Calculated properties

- Ca2I3Sn (#164): r2SCAN+rVV10 bulk modulus B0 17 GPa
- I7ScTe (#148): r2SCAN+rVV10 volume 39.9 Å3/atom
- FeCrO3 (R-3): r2SCAN+U computed energy gap 1.71 eV [measured: FeCrO3 (alloy, R-3c): band gap 1.67 eV (diffuse reflectance at room temperature)]
- Mn2Na2Ni3O10Sn2 (#2): r2SCAN density ρ 5.76 g/cm3, decomposition energy (negative if stable) 77 meV atom⁻¹, atomization energy per atom 4.66 eV atom⁻¹
- MgB2O4 (C2/c), (100) surface: r2SCAN surface formation energy 0.40 J m⁻²
- IrLaO5Y (#8): r2SCAN largest local moment 0.51 Bohr magnetons, volume magnetization μ0M 0.00 T
- TaNb4Fe4P4 (I4/m), (310) surface: r2SCAN electron work function 4.18 eV
- NbSe3 (#11): r2SCAN+rVV10 heat of formation -0.80 eV atom⁻¹
- MnO6Sr4 (#167): r2SCAN+U largest local moment 2.70 Bohr magnetons, volume magnetization μ0M 0.00 T, E(lowest non-FM order) − E(FM) -0.8 meV per magnetic atom
- Pt4Si (Cmmm): r2SCAN heat of formation -0.47 eV atom⁻¹
- Fe11O16 (#6): r2SCAN+U shear modulus of elasticity 66 GPa, Young's modulus 174 GPa
- AsFe5N4 (#82): r2SCAN+rVV10 volume 11.9 Å3/atom